Simulation summary

When CuSc3P2Te2 (P-4m2) is calculated with MS2, the mean atomic volume is 25.8 A^3/atom.
We ran hybrid DFT (HSE06) on RuWO4 (I41md) and found that its mean atomic volume is 10.8 A^3/atom.
When CdZn3Te4 (P-4m2) (+0.8% biaxial strain in the (001) plane) is calculated with DFT-LDA, the mean atomic volume is 29.5 A^3/atom.
We ran optB88-vdW on Ca4CuZn (P4/mmm) and found that its mean atomic volume is 29.1 A^3/atom.
When Ga4BiSb3 (I4mm) is calculated with HSE06+D3(BJ), the mean atomic volume is 23.6 A^3/atom.
When SnSiS2Se2 (C2) is calculated with PET-OMAD-S (machine-learned potential), the mean atomic volume is 26.4 A^3/atom.
When tantalum diphosphide (TaP2) (Immm) is calculated with DFT (PBEsol), the mean atomic volume is 15.8 A^3/atom.
We ran r2SCAN-L on In2NSb (Pmc21) and found that its mean atomic volume is 24.1 A^3/atom.
When quartz (silica) (P3221) (+0.5% strain applied along the [0001] axis) is calculated with non-SCC DFTB (tight binding), the mean atomic volume is 12.4 A^3/atom. Experiment gives unstrained SiO2 (P3121) a volume of 12.62 Å³/atom (diffraction).
When BaMgAl3 (I-4m2) is calculated with DFT (r2SCAN), the mean atomic volume is 25.2 A^3/atom.
We ran DFT (PBEsol) on Ga2Se2Te (I41md) (-1% uniaxial strain along [001]) and found that its mean atomic volume is 28.0 A^3/atom. When unstrained Ga2Se2Te (I41md) is measured, the volume is 28.26 Å³/atom (diffraction).
When Ta8AlGaGe2 (P422) (biaxial ε∥ = +1.2%, (001) plane) is calculated with HISS+SOC, the mean atomic volume is 16.9 A^3/atom.
We ran PET-MAD-S 1.6 (machine-learned potential) on tantalum pentoxide (Ta2O5) (Pmmn) and found that its mean atomic volume is 13.8 A^3/atom. Measurements on Ta2O5 (Pmmm) find a volume of 12.73 Å³/atom (diffraction).
We ran DFT (PBEsol) on Zn4CuGaAs (P4/mmm) and found that its mean atomic volume is 15.5 A^3/atom.
When Ti4Cr (I4/m) (biaxial ε∥ = -1.5%, (001) plane) is calculated with DFT (r2SCAN), the mean atomic volume is 15.7 A^3/atom.
We ran MACE-MPA-0+D3(BJ) (machine-learned potential) on kesterite copper zinc germanium sulfide (biaxial ε∥ = -1.5%, (110) plane) and found that its mean atomic volume is 18.0 A^3/atom.
We ran optB86b-vdW on hcp titanium (biaxial ε∥ = +0.5%, (10-10) plane) and found that its mean atomic volume is 17.0 A^3/atom. When unstrained Ti (P63/mmc) is measured, the volume is 17.66 Å³/atom (diffraction).
We ran SevenNet-0 (machine-learned potential) on VIrCo (P63/mmc) and found that its mean atomic volume is 12.5 A^3/atom.
When CaLaPd (I4mm) is calculated with DFT (PBEsol), the mean atomic volume is 28.3 A^3/atom.
When tantalum arsenide (TaAs) (I41md) (+1% strain applied along the [001] axis) is calculated with r2SCAN+SOC, the mean atomic volume is 17.4 A^3/atom.
We ran HISS on InGa2BP4 (R3m) (biaxial ε∥ = +1%, (0001) plane) and found that its mean atomic volume is 19.4 A^3/atom.
When B2BrI5 (Pm) (pressure: 6 GPa) is calculated with rVV10, the mean atomic volume is 27.9 A^3/atom.
We ran vdW-DF2 on Au2ZnSiS4 (Pmn21) and found that its mean atomic volume is 23.7 A^3/atom.
We ran PET-OMat-S (machine-learned potential) on MgCd2Se3 (Cc) and found that its mean atomic volume is 28.9 A^3/atom.
When half-Heusler NbIrGe is calculated with TM, the mean atomic volume is 17.7 A^3/atom. In experiments on NbIrGe (Pnma), the volume is 15.52 Å³/atom (diffraction).
When Ba4YLu3O10 (C2) is calculated with DFT (PBEsol), the mean atomic volume is 17.6 A^3/atom.
When Sn4Se5S (P2/m) is calculated with rVV10, the mean atomic volume is 26.6 A^3/atom.
We ran rVV10 on CH2N4 (P1) and found that its mean atomic volume is 10.3 A^3/atom.
When ZrNbV4 (F-43m) (+1% uniaxial strain along [111]) is calculated with optPBE-vdW, the mean atomic volume is 15.9 A^3/atom.
When FeIr3 (I4/mmm) is calculated with hybrid DFT (HSE06), the mean atomic volume is 13.8 A^3/atom.
When β-Nb2N (P-31m) is calculated with DFT (r2SCAN), the mean atomic volume is 13.5 A^3/atom.
When In2SSe2 (Cm) is calculated with DFT (PBEsol), the mean atomic volume is 27.7 A^3/atom.